DFT results

MN15-L run on beta-lithium orthotantalate, O-site P (PO) (site 4 of 4), site fraction 1/16 (remark: doubtful) finished: calculated largest energy gap near the Fermi level = 1.252 eV; vs observed: undoped Li3TaO4 (C2/c): smallest direct gap = 4.85 eV (diffuse reflectance)
HSE12 run on CuAs7PS7Br (P21/c), Se substituting for Br, 1 in 4 finished: calculated largest energy gap near the Fermi level = 1.776 eV, net μ_spin per cell = 1 Bohr magnetons, largest on-site spin moment = 0.193 Bohr magnetons
rVV10 run on GeAl2O4 (Ama2, no. 40), neutral interstitial Ge (Ge_i), 42-atom simulation cell finished: calculated largest energy gap near the Fermi level = 1.442 eV, calculated gap between the highest occupied and lowest unoccupied levels = 1.442 eV
MS-PBEl run on MgZn6S7 (R3m, no. 160), S-site Cl (ClS) (site 7 of 7), site fraction 1/21 finished: calculated largest energy gap near the Fermi level = 2.352 eV, calculated gap between the highest occupied and lowest unoccupied levels = 0.000 eV
HSE06 run on Sc2GeSe4 (I41/amd) finished: calculated largest energy gap near the Fermi level = 1.343 eV, calculated gap between the highest occupied and lowest unoccupied levels = 1.343 eV
r²SCAN50 run on silicon carbide (SiC) (P3m1, no. 156), C-site S (SC) (site 2 of 5), site fraction 1/20 (remark: doubtful: the cell, or its vacuum, may be too small for this result) finished: calculated largest energy gap near the Fermi level = 2.814 eV, calculated gap between the highest occupied and lowest unoccupied levels = 2.814 eV; vs observed: undoped SiC (6H, P63mc): band gap = 3.0 eV (indirect)
LDA run on Cs2AgCuBr6 (I4/mmm, no. 139) finished: calculated largest energy gap near the Fermi level = 1.755 eV, calculated gap between the highest occupied and lowest unoccupied levels = 0.153 eV
LDA run on eitelite Na2MgC2O6 finished: calculated largest energy gap near the Fermi level = 4.384 eV, calculated gap between the highest occupied and lowest unoccupied levels = 4.384 eV
HSE06 run on breyite (calcium metasilicate) (P-1, no. 2), Si-site Sb (SbSi) (site 1 of 3), site fraction 1/6 finished: calculated largest energy gap near the Fermi level = 2.644 eV, calculated gap between the highest occupied and lowest unoccupied levels = 1.798 eV, net μ_spin per cell = 1 Bohr magnetons, largest on-site spin moment = 0.208 Bohr magnetons
r2SCAN run on fergusonite lutetium niobate (C2/c, no. 15), Lu-site Pd (PdLu), site fraction 1/4 (remark: doubtful) finished: calculated largest energy gap near the Fermi level = 1.427 eV
HSE06 run on Mg3BN3 (P63/mmc), Ga substituting for B, 1 in 8 finished: calculated largest energy gap near the Fermi level = 2.349 eV, calculated gap between the highest occupied and lowest unoccupied levels = 2.349 eV
r2SCAN run on BaTiO3 (Amm2), Cd substituting for Ti, 25% Cd (remark: doubtful: the moment doesn't fit the electron count, so bands are partly filled on this k-mesh) finished: calculated largest energy gap near the Fermi level = 2.616 eV, calculated gap between the highest occupied and lowest unoccupied levels = 0.000 eV; vs observed: BaTiO3 (P4mm): band gap = 3.2 eV (undoped)
WC run on Cd5B3O9Cl (Cm, no. 8), neutral interstitial Cd (Cd_i), 36-atom simulation cell finished: calculated largest energy gap near the Fermi level = 1.281 eV, calculated gap between the highest occupied and lowest unoccupied levels = 1.281 eV
DD-PBE0 run on In4Ga2Se5S (P3m1, no. 156), neutral S-on-Se antisite (SSe) (site 2 of 5), 36-atom simulation cell finished: calculated largest energy gap near the Fermi level = 1.184 eV, calculated gap between the highest occupied and lowest unoccupied levels = 1.184 eV
GW (G0W0@r²SCAN) run on copper zinc silicon sulfide (Cu2ZnSiS4) (Pmn21, no. 31), Zn-site Ta (TaZn), site fraction 1/4 finished: calculated largest energy gap near the Fermi level = 0.929 eV, calculated gap between the highest occupied and lowest unoccupied levels = 0.724 eV; vs observed: undoped Cu2ZnSiS4 (orthorhombic, wurtzite-derived, Pmn21): band gap = 3.25 eV
HSE06 run on MgZn2CrN4 (Pmn21, no. 31), Zn-site Ga (GaZn), site fraction 1/8 (remark: doubtful) finished: calculated largest energy gap near the Fermi level = 1.270 eV